| compound | symmetry | case | experimental value | theory | remark | result |
|---|---|---|---|---|---|---|
| AuHg₂BSe₂S₂ | Pmn2₁, #31 | - | - | PBEsol+D3(BJ) | - | computed minimum vertical band gap 0.726 eV |
| barium tin tetrafluoride | Amm2, #38 | - | - | HSE06 hybrid DFT | - | computed minimum vertical band gap 5.436 eV; hole effective mass (harmonic mean over directions) 1.817 m_e |
| magnesium telluride | R3̄m, #166 | uniaxial strain ε = -1% along [112̄0] | unstrained MgTe (F-43m): band gap 3.5 eV (quoted in the Experimental column of Table 1) | rev-vdW-DF2 | - | computed minimum vertical band gap 2.019 eV |
| MgO | Fm-3m | +1.5% uniaxial strain along [111] | unstrained MgO (rocksalt, Fm-3m): band gap 7.5 eV (approximate value) | LC-ωPBE | - | computed minimum vertical band gap 12.14 eV; total energy per atom referenced to zero strain 2.249 meV atom⁻¹; axial stress under uniaxial loading (tensile positive) 5.466 GPa |
| ordered Si₀.₅Ge₀.₅ | P3̄m1, #164 | +1.5% biaxial (0001) strain at constant perpendicular cell length | - | HSE06 hybrid DFT | - | computed minimum vertical band gap 0.603 eV; total energy per atom referenced to zero strain 5.959 meV atom⁻¹; average in-plane stress (tensile positive) 3.139 GPa |
| ordered In₀.₄Al₀.₆P₀.₂As₀.₈ | I4̄m2, #119 | - | - | HSE06 hybrid DFT | - | computed minimum vertical band gap 1.792 eV |
| Cs₂Na₂ZrS₃Se | P1, #1 | at the lattice parameters of Cs₂Ag₂ZrS₃Se | - | DD-r²SCANH | - | computed minimum vertical band gap 4.803 eV |
| ordered Mg₀.₅Zn₀.₅S₀.₇₅Te₀.₂₅ | P3m1, #156 | at 6 GPa | - | r2SCAN meta-GGA | - | computed minimum vertical band gap 0.716 eV |
| KBeN | Cmce, #64 | - | - | mBJ | - | computed minimum vertical band gap 3.329 eV |
| Ag2CdGeSe4 | I-42m | on the lattice of Ag2CdSnSe4 | - | HSE06 hybrid DFT | - | computed minimum vertical band gap 0.754 eV |
| magnesium orthovanadate | Cmce, #64 | - | optical gap 3.85 eV (fundamental absorption boundary, optical absorption) | HSE06 hybrid DFT | - | computed minimum vertical band gap 4.974 eV |
| ScAlPAs | R3m, #160 | biaxially strained by +0.5% in the (112̄0) plane | - | B1WC | - | computed minimum vertical band gap 2.294 eV |
| Au₂CdHfSe₂Te₂ | Fmm2, #42 | - | - | BEEF-vdW | - | computed minimum vertical band gap 0.644 eV |
| Cs2PbBr4 | C2/m | - | - | DD-RSH-CAM | - | computed minimum vertical band gap 5.167 eV |
| InGaS2 | R3m | -1% biaxial strain in the (0001) plane | - | HSE06+D3(BJ) | - | computed minimum vertical band gap 2.216 eV |
| SnSi₂ | I4̄m2, #119 | at 4 GPa | - | HSE06 hybrid DFT | - | computed minimum vertical band gap 0.785 eV |
| In₅AlAs₆ | P4̄m2, #115 | at the lattice parameters of In₅AlP₆ | - | DFT (PBEsol) | - | computed minimum vertical band gap 0.480 eV |
| NaBaSeF | P4/nmm, #129 | at the lattice parameters of NaBaTeF | - | r²SCAN+D3(BJ)-ATM | - | computed minimum vertical band gap 2.915 eV |
| K2CdPbO4 | P2/m | - | - | evGW@r²SCAN | - | computed minimum vertical band gap 2.684 eV |
| AcScTeO6 | P312 | +2% uniaxial strain along [0001] | - | r2SCAN meta-GGA | - | computed minimum vertical band gap 3.675 eV |
| AgHg₂AlTe₄ | I4̄2m, #121 | at 6 GPa | - | r2SCAN meta-GGA | - | computed minimum vertical band gap 0.866 eV |
| ordered YAl₀.₅In₀.₅Br₄ | P1̄, #2 | at the lattice parameters of Y₂AlInI₈ | - | HSE06 hybrid DFT | - | computed minimum vertical band gap 3.086 eV |
| BeCdHgSe₃ | P3m1, #156 | - | - | WC | - | computed minimum vertical band gap 0.241 eV |
| Rb₂TeS₂ | Cmc2₁, #36 | +3% biaxial (001) strain at constant perpendicular cell length | - | HSE06 hybrid DFT | - | computed minimum vertical band gap 1.971 eV |
| ordered AgInTe₀.₅Se₁.₅ | C2, #5 | - | - | rSCAN | - | computed minimum vertical band gap 0.413 eV |
| ReAlSn | I4mm, #107 | - | - | DFT (PBEsol) | - | computed minimum vertical band gap 0.783 eV |
| BaSrS2O8 | R-3 | - | - | PBEsol0+SOC | - | computed minimum vertical band gap 8.668 eV |
| Mg₃Sn₂Se₅ | R3̄m, #166 | at the lattice parameters of Mg₃Zn₂Se₅ | - | HSE06 hybrid DFT | - | computed minimum vertical band gap 0.838 eV |
| NaSrLaBr₆ | P3, #143 | - | - | GAM | doubtful | computed minimum vertical band gap 1.835 eV |
| Ge₃Se₄O₂ | P1, #1 | biaxially strained by +1.2% in the (010) plane | - | evGW0@PBEsol | - | computed minimum vertical band gap 2.715 eV |
| α-quartz SiO2 | P3221 | +2% biaxial strain in the (0001) plane | unstrained SiO2 (P42/mnm): optical gap 8.75 eV (single crystal, 290 K, optical absorption threshold) | HSE06 hybrid DFT | - | computed minimum vertical band gap 8.005 eV |
| RbPtO₆I | P312, #149 | +1.6% biaxial (112̄0) strain at constant perpendicular cell length | - | DFT-LDA | - | computed minimum vertical band gap 1.961 eV |